First-principles data

Calculations on a sheet of tungstenite (WS2) in P6_3/mmc (1-layer-thick film) with DFT-LDA yield an electron affinity of 3.89 eV. Experiment gives WS2 (R3m) an electron affinity of 3.62 eV (film, 1 layer, inverse photoemission with UPS).